Calculated properties

Formula; Space group; System; Theory; Average volume per atom [A^3/atom]; experimental value
InAlAs2; Pmn21; -; DFT (r2SCAN); 25.5; -
NaLaTi2O6; Pmm2, #25; 2.5 GPa; MACE-MPA-0 (machine-learned potential); 11.8; -
TiSnTe4; P2/m; -; rev-vdW-DF2; 29.8; -
YbC6; P6_3/mmc, #194; -0.75% equibiaxial strain in (0001); DFT (r2SCAN); 10.1; -
Li2Pt; P6/mmm, #191; -; DFT-LDA; 12.8; volume = 13.52 Å³/atom (diffraction)
GeSi2; Cm; -; Tersoff (force field); 20.8; -
MgSnO2; P4mm, #99; 1 GPa; PBE+D3(BJ); 16.4; -
Ga5AlN6; R3, #146; -; DFT (PBEsol); 11.2; -
delafossite ScAgO2; -; -; MS2; 13.8; -
Mo3C2P; R32; +1% biaxial strain in the (0001) plane; PET-OMat-S (machine-learned potential); 12.0; -
MnBr2; C2/m, #12; -; DFT-LDA; 24.5; -
HfZrMo4N6; P312, #149; -1% equibiaxial strain in (0001); DFT (r2SCAN); 10.5; -
GeSiO4; Cmmm; -; PET-OMat-S (machine-learned potential); 8.9; -
Ba2OS; P3m1, #156; -; DFT (PBE); 35.0; -
MoCoSi; Amm2; +1% uniaxial strain along [001]; PET-OMAD-S (machine-learned potential); 12.1; -
cubic BaZrO3; Pm-3m, #221; 12 GPa; DFT (PBE); 14.1; BaZrO3 (Pm-3m) at ambient pressure: volume = 14.73 Å³/atom (diffraction)
CdZn2SSe2; Cm; -0.5% uniaxial strain along [100]; PET-OMat-S (machine-learned potential); 24.2; -
rhombohedral NaNbO3; R3c, #161; -; DFT (PBEsol); 11.9; volume = 11.93 Å³/atom (84 K, diffraction)
CrVO4-type PVO4; Cmcm, #63; -0.75% equibiaxial strain in (001); DFT (r2SCAN); 10.7; unstrained PVO4 (Cmcm): volume = 10.65 Å³/atom (diffraction)
zinc blende ZnS; -; +2% equibiaxial strain in (001); Stillinger-Weber (force field); 20.0; unstrained ZnS (F-43m): volume = 20.51 Å³/atom (diffraction)
PbSnNb2O6; P4/mmm, #123; -; MACE-MPA-0 (machine-learned potential); 13.9; -
CrMnCl6; R3, #146; -; rev-vdW-DF2; 22.0; -
Ni6GeSi; P4/mmm, #123; -; DFT (PBEsol); 10.7; -
Zr4CAs4; I4/mmm, #139; -; DFT (PBEsol); 25.8; -